DFT results

PW91 gives a neutral O vacancy (site 1 of 2) in tetragonal Pb3O4 (O-rich limit, 28-atom supercell) a formation enthalpy of 1.78 eV. HSE06@PBE gives the (11-20) surface of trigonal Cd2SeTe [P3m1] (4.4 Å thick film) a computed E_gap of 2.93 eV. HSEsol gives a freestanding sheet of ReMoS4 a computed E_gap of 0.00 eV. AM05 predicts that K substituting for Ag in LiAgGa2Te4 [I-4] (1 in 4) (remark: doubtful: it includes the strain energy of another functional's geometry) has a ΔE_sub of -0.87 eV. GGA-PBEsol gives the (100) surface of YSc4N5 [C2/m] (13.9 Å film) an ionization energy of 3.85 eV. GGA-PBEsol gives the (0001) surface of trigonal Co2Ru [P-3m1] (6.1 Å thick film) (remark: not the ground state; doubtful) a total magnetic moment per atom of 0.84 μB/atom. GGA-PBE gives a neutral I vacancy in Li2HgI4 [P-42m] (28-atom cell, from the pure elements) a formation enthalpy of 1.87 eV. GGA-PBE gives a substitutional Zn impurity at the Al site (next to 4 P) in tetragonal Al2PAs [P-4m2] (1-in-16 replacement) a lattice parameter along the a axis of 3.959 Å, a length of lattice vector c of 11.30 Å, an average nearest-neighbor distance at the 4-coordinate dopant site of 2.408 Å and a relative change in volume per atom of -0.075 %. HSE06@PBE predicts that the (10-10) surface of trigonal Ga2AlIn3N6 [P31m] (10.1 Å thick film) has an electron affinity of 4.40 eV. GGA-PBE predicts that MnP-type NiGe has a cell volume per atom of 13.7 Å3/atom. Measurements on it find a volume of 13.40 Å³/atom (diffraction). MACE-MPA-0 (machine-learned potential) predicts that monoclinic ZrHf3S4Te4 [Cm] (remark: doubtful: it includes the strain energy of another functional's geometry) has a ΔHf of -1.19 eV per atom. PET-OMat-S (machine-learned potential) gives the (11-20) surface of rhombohedral AlGa2InSb4 [R3m] (11.0 Å thick film) a specific surface energy of 0.42 J/m^2. GGA-PBE gives Ga2AlAs2Sb [P3m1] (remark: doubtful) an arithmetic mean of the Voigt and Reuss shear moduli of 30.24 GPa, an E_Hill of 77.11 GPa, a C11 of 99.21 GPa, a C12 of 44.41 GPa, a C13 of 27.51 GPa and a C33 of 116.9 GPa. PBE+D3(BJ) predicts that trigonal GaInSeTe [P3m1] has an arithmetic mean of the Voigt and Reuss shear moduli of 15.92 GPa, an E_Hill of 39.98 GPa, a C11 of 64.28 GPa, a C12 of 19.72 GPa, a C13 of 13.85 GPa and a C33 of 34.63 GPa. B3LYP gives trigonal GaIn2P3 [P3m1] (biaxial ε∥ = +0.5% in (0001) ∥ {111}_cubic) a computed widest band gap in the vicinity of the Fermi level of 1.708 eV and a computed occupied-unoccupied gap of 1.708 eV. PET-OMat-S (machine-learned potential) predicts that orthorhombic SnGe2N4 [Imma] has an arithmetic mean of the Voigt and Reuss shear moduli of 135.3 GPa and an E_Hill of 326.1 GPa.